Calculated properties

formula	symmetry	system	functional	remark	result	observed
CoNd2SmSi2	No. 62	-	PBE	-	formation energy -0.6 eV atom⁻¹	-
A7 Sb	-	-	PET-OMat-S (machine-learned potential)	-	Voigt–Reuss–Hill shear modulus 19.62 GPa; VRH-averaged elastic modulus E 50.34 GPa; C11 79.65 GPa; C12 29.93 GPa; C13 26.86 GPa; C33 41.53 GPa	shear modulus = 19 GPa, Young's modulus = 77.47 GPa, C11 = 101.3 GPa (single crystal, 295 K), C12 = 30.9 GPa (295 K, quoted from Pace et al.), C13 = 26.4 GPa (single crystal, 298 K), C33 = 44.5 GPa (single crystal, ultrasonic pulse echo)
VLiCs2S4	No. 70	-	LDA	-	average electron effective mass 1.32 m0	-
ZrAl2BaO6	No. 155	-	PBEsol	-	atomic volume 11 Å³/atom	-
InAl5Sb6	No. 157	-	LDA	doubtful	mean high-frequency relative permittivity 12.21; n∞ (orientational average) 3.494	-
NiCoFe3	No. 42	-	MEAM (force field)	without LO-TO splitting	highest optical phonon frequency at Γ 294 cm-1	-
InScO3	P3m1	-2.4% biaxial strain in the (11-20) plane	LDA	-	theoretical Eg (direct) 2.220 eV	-
SiO2	No. 33	+2.4% [001] uniaxial strain	Tersoff (force field)	-	total energy per atom referenced to zero strain 2.671 meV per atom; σ (uniaxial, tension positive) 2.319 GPa	-
cubic perovskite AlLaO3	-	-	PBEsol	-	density ρ 6.573 g cm⁻³; average nearest-neighbor distance ⟨dNN⟩ 2.047 Å; a-axis length 3.781 Å; mean distance between the aluminum site and the 6 closest atoms 1.890 Å	a = 3.81 Å (cubic, high-temperature phase, above 435 C); AlLaO3 (rhombohedral perovskite, R-3c): density = 6.51 g/cm³
YPd2Si2	I4/mmm	-	revPBE	-	theoretical bandgap energy 0.0 eV	band gap = 0 eV (a metal, no gap)
TiMgO3	No. 12	biaxial ε∥ = +2%, (001) plane	PBEsol	-	theoretical Eg (direct) 2.865 eV	unstrained TiMgO3 (R-3): band gap = 3.7 eV (298 K)
ReWS3Se	No. 156	-	PBE+D3(BJ)	-	DOS within ~0.2 eV of EF 0.463 states/eV per atom; spin polarization around the Fermi energy 18.97 %; largest local spin magnetic moment μ_spin 0.473 μ_B	-
NiAl	Amm2	started as Amm2	EAM (force field)	-	atomic volume 14 Å³/atom	NiAl (Pm-3m): volume = 11.96 Å³/atom (diffraction)
δ-NbN	-	-	r²SCAN	-	DOS within ~0.2 eV of EF 0.439 states/eV per atom; Fermi velocity averaged over the Fermi surface 8.754 10⁵ m/s	-
FeLiF4	No. 141	at a pressure of 2.5 GPa	PBE	not the ground state; doubtful	harmonic mean of the directional hole effective masses 2.571 m0	-
HgZn3Te4	P3m1	-	PBEsol	-	harmonic mean of the directional hole effective masses 0.134 m0; Voigt–Reuss–Hill shear modulus 20.14 GPa; VRH-averaged elastic modulus E 52.93 GPa; C11 74.72 GPa; C12 35.72 GPa	-
VHfS4	-	isolated sheet, uniaxially strained in-plane by +1.6%, normal to a shortest lattice vector	LDA	-	net spin moment 0.2 Bohr magnetons per atom	-
NiRuBa3O7	No. 107	-	r²SCAN	-	net spin moment 0.3 Bohr magnetons per atom	-
Ta2O5	No. 55	-	PBE	-	total energy with respect to the Pmm2 structure 12.80 meV per atom	-
CuCoMo6	No. 200	-	MACE-MPA-0 (machine-learned potential)	-	bulk elastic modulus 263 GPa	-
NbTa2C3	No. 12	-	SevenNet-l3i5 (machine-learned potential)	-	atomic volume 11 Å³/atom	-
BAl3As4	No. 38	under biaxial strain of +3% in the (100) plane, other dimensions fixed	PBEsol	-	total energy per atom referenced to zero strain 22.02 meV per atom; mean in-plane stress (negative in compression) 5.386 GPa	-
Al6WTi	No. 123	-	EAM (force field)	doubtful: it relaxed to a cell whose proportions differ from the given one's by over 8%	minimum optical phonon frequency ω_min at the Γ point (imaginary modes negative) 84.99 cm-1	-
Bi2TaK3O9	No. 123	-	PET-OMat-S (machine-learned potential)	-	bulk elastic modulus 101 GPa	-
TaPbTe3	No. 194	at a pressure of 3 GPa	SCAN	-	DOS within ~0.2 eV of EF 0.527 states/eV per atom	-
Ga3Al4Sb5As2	No. 160	-	PET-OMat-S (machine-learned potential)	without LO-TO splitting	highest optical phonon frequency at Γ 324 cm-1	-
Cd6S4TeSe	No. 146	-	PBE+D3	-	harmonic mean of the directional hole effective masses 0.296 m0	-
Cs2PtAuO6	Fm-3m	-	PBE	-	atomic volume 15 Å³/atom	-
CuCo	No. 12	-1.6% [100] uniaxial strain	MEAM (force field)	-	total energy per atom referenced to zero strain 1.884 meV per atom; σ (uniaxial, tension positive) -3.248 GPa	-
Ba3HfTi2O9	Amm2	-	PBEsol	-	theoretical bandgap energy 2.2 eV	-
SnPbHf2O6	Amm2	+1% biaxial strain in the (010) plane	LDA	-	atomic volume 14 Å³/atom	-
Ti2C	No. 227	biaxial ε∥ = +0.8%, (110) plane	LDA	-	DOS within ~0.4 eV of EF 0.532 states/eV per atom	-